Simulation summary

Experiment gives BaLiB3S6 (Cc) a volume of 22.00 Å³/atom (diffraction). BaLiB₃S₆ (space group Cc) was studied in DFT (PBE), where its cell volume per atom equals 23.2 Å^3/atom.

ordered Sc₀.₅Al₀.₅N (space group P4/mmm) ((110) in-plane biaxial strain of -0.8%) was studied in MACE-MPA-0 (machine-learned potential), where its cell volume per atom equals 10.1 Å^3/atom.

GeBiSbTe₄ (space group P2) was studied in DFT (LDA), where its cell volume per atom equals 31.9 Å^3/atom.

Cd₂Pb₂SeTe₃ (space group Pmmm) was studied in DFT (r2SCAN), where its cell volume per atom equals 30.2 Å^3/atom.